Within HSE06, lithium monophosphide (space group Pna2_1) is found to have a calculated Eg of 1.9 eV.

Lu3Zr3B2S4 (space group P-3m1) (no spin) was studied in PBE, where its formation energy per atom equals -1.4 eV per atom.

Within r²SCAN, Lu4Co3 (space group I-43d) is found to have a formation energy per atom of 0.1 eV per atom.

Within r2SCANh, AcO(NO3) (space group Pmmn) is found to have a net spin moment of 0.0 μ_B/atom.

Within r²SCAN, sulvanite-type copper tantalum selenide is found to have an energy released on O2 uptake of 5.74 eV per molecule and an O2 mass uptake (step 1) of 5.8 %.

Within r2SCAN+U, Sr7Fe2O10 (space group I4/mmm) is found to have an atomic volume of 16 Å3/atom.

LuTi3 (space group P6_3/mmc) was studied in r²SCAN, where its net spin moment equals 0.0 μ_B/atom.

In experiments on BaFeO4 (Pnma), the volume is 15.08 Å³/atom (diffraction). barium ferrate (space group I4_1/a) was studied in r²SCAN, where its atomic volume equals 15 Å3/atom.

Cs2HfAl2As4 (space group P4_2/mcm) was studied in r2SCAN+rVV10, where its atomic volume equals 30 Å3/atom.

When Ag2BaSnSe4 (I222) is measured, the volume is 27.81 Å³/atom (298 K, diffraction). Within PBE, Ag2BaSnSe4 (space group I222) is found to have an atomic volume of 29 Å3/atom.

Hg3(AsO4)Br (space group P213) was studied in r²SCAN, where its net spin moment equals 0.0 μ_B/atom.

Within r2SCAN+rVV10, B12Bi (space group R-3m) (no spin) is found to have a ρ of 4.36 g/cc and a cohesive energy Ec of 5.90 eV per atom.

Within r2SCAN+rVV10, RhBr2Cl (space group Fddd) is found to have a formation energy per atom of -0.7 eV per atom.

Within r2SCAN+rVV10, ThUTe (space group P4mm) is found to have a net spin moment of 0.0 μ_B/atom.

SrPbI4 (space group Imma) was studied in r2SCAN+rVV10, where its ρ equals 4.93 g/cc, its decomposition energy (negative if stable) equals 14 meV atom⁻¹ and its cohesive energy Ec equals 3.13 eV per atom.

Na5CoO2(CO3) (space group Pmm2) was studied in r²SCAN, where its calculated lowest direct bandgap equals 1.23 eV.

Within r2SCAN+U, mcbirneyite (copper(II) orthovanadate) (remark: the magnetic order is undecided) is found to have a largest local moment of 0.66 μB.

KNaTi2O5 (space group Cmme) was studied in r²SCAN, where its net spin moment equals 0.0 μ_B/atom.

H3B7O9 (space group R3) was studied in PBE, where its atomic volume equals 27 Å3/atom.

Within r2SCAN+rVV10, Mg2Al2Se5 (space group P-3m1) is found to have a ρ of 3.97 g/cc, a decomposition energy (negative if stable) of 17 meV atom⁻¹ and a cohesive energy Ec of 3.94 eV per atom.

Within r2SCAN+U, Ba2Fe4Cr2O11 (space group R-3c) is found to have a net spin moment of 0.0 μ_B/atom.

Experimentally, PbF2 (CaF2 type, Fm-3m) has a band gap of 5.0 eV (approximate). Within HSE06, α-PbF2 (space group Pnma) is found to have a calculated lowest direct bandgap of 5.39 eV.

Cs3Ca3H2Cl7 (space group P4/mmm) was studied in r2SCAN+rVV10, where its atomic volume equals 28 Å3/atom.

LiLa2TaO6 (space group R-3) was studied in G0W0 from r2SCAN, before the exciton, where its calculated G₀W₀ quasiparticle gap (excitonic effects neglected) equals 6.79 eV.

HgMoO4 (space group C2/c) was studied in r2SCAN+rVV10, where its ρ equals 7.44 g/cc, its decomposition energy (negative if stable) equals -68 meV atom⁻¹ and its cohesive energy Ec equals 4.64 eV per atom.

ZnSc2Se4 (space group Fd-3m) (compare: mixture) was studied in PBE, where its volume per atom (PBE) equals 24.21 Å3/atom and its GGA-PBE formation energy E_form equals -1.411 eV per atom.

Experiment gives La2Sb (I4/mmm) a density of 6.87 g/cm³ (298 K, X-ray density). La2Sb (space group I4/mmm) was studied in r2SCAN+rVV10, where its ρ equals 6.81 g/cc, its decomposition energy (negative if stable) equals -36 meV atom⁻¹, its cohesive energy Ec equals 4.84 eV per atom and its electronic density of states at the Fermi level N(EF) equals 0.91 per eV per atom.

In experiments on KGd2CuMo4O16 (C2/c), the volume is 13.63 Å³/atom (diffraction). KGd2CuMo4O16 (space group C2/c) was studied in r²SCAN, where its atomic volume equals 13 Å3/atom.

Within r2SCAN+U, NaV2O4 (space group Pmm2) (remark: the magnetic order is undecided) is found to have a net spin moment of 0.4 μ_B/atom.

Within r2SCAN+rVV10, K2MnSe2 (space group Ibam) is found to have a largest local moment of 4.16 μB, a μ_0M_s of 0.00 T and an energy of the lowest non-ferromagnetic order relative to the ferromagnetic state of -169.9 meV per magnetic atom.

Experimentally, LiBO2 (P21/c) has a formation enthalpy of -246.7 kcal/mol (298 K). lithium metaborate (space group R-3m) was studied in r²SCAN, where its formation energy per atom equals -1.8 eV per atom.

TiRe2Os (space group F-43m) (no spin) was studied in r²SCAN, where its shear modulus equals 115 GPa and its modulus of elasticity equals 308 GPa.